Calculated properties

* ordered CaCuSb₀.₂₅As₀.₇₅ in I4mm, no. 107, 5 GPa: PET-OMat-S (machine-learned potential) (remark: without LO-TO splitting) highest zone-center phonon frequency 245 cm⁻¹
* Na₃H₂F in P-3m1, no. 164: vdW-DF-cx (remark: without LO-TO splitting) highest zone-center phonon frequency 919 cm⁻¹
* rutile (TiO₂): GFN1-xTB (tight binding) (remark: without LO-TO splitting) highest zone-center phonon frequency 669 cm⁻¹ [experiment: highest zone-centre phonon 826 cm⁻¹ (rutile, Raman)]
* ZrFe₄Au in F-43m, no. 216, -1.5% biaxial strain in (001), no Poisson relaxation: PBEsol (remark: without LO-TO splitting) highest zone-center phonon frequency 339 cm⁻¹
* PbSr₃S₄ in P4/mmm, no. 123, with the lattice vectors of BaSr₃S₄: SevenNet-l3i5 (machine-learned potential) (remark: without LO-TO splitting) highest zone-center phonon frequency 214 cm⁻¹
* NbAgRu in P6₃/mmc, no. 194: r2SCAN (remark: without LO-TO splitting) highest zone-center phonon frequency 232 cm⁻¹
* SbNO in P3₂, no. 145: PBEsol (remark: without LO-TO splitting) highest zone-center phonon frequency 822 cm⁻¹
* ZnHgSe2 in P3m1: LDA (remark: without LO-TO splitting) highest zone-center phonon frequency 230 cm⁻¹
* SrCaAu₂Zn in Imm2, no. 44, +2% uniaxial deformation along [001]: AM05 (remark: without LO-TO splitting) highest zone-center phonon frequency 189 cm⁻¹
* NaYOsH₆ in F-43m, no. 216, 8 GPa: r2SCAN (remark: without LO-TO splitting) highest zone-center phonon frequency 2045 cm⁻¹
* Al₄P₃Bi in R3m, no. 160: PET-MAD-S 1.6 (machine-learned potential) (remark: without LO-TO splitting) highest zone-center phonon frequency 444 cm⁻¹
* FePdPt2 in P4/mmm, +0.75% uniaxial strain along [110]: r2SCAN (remark: without LO-TO splitting) highest zone-center phonon frequency 215 cm⁻¹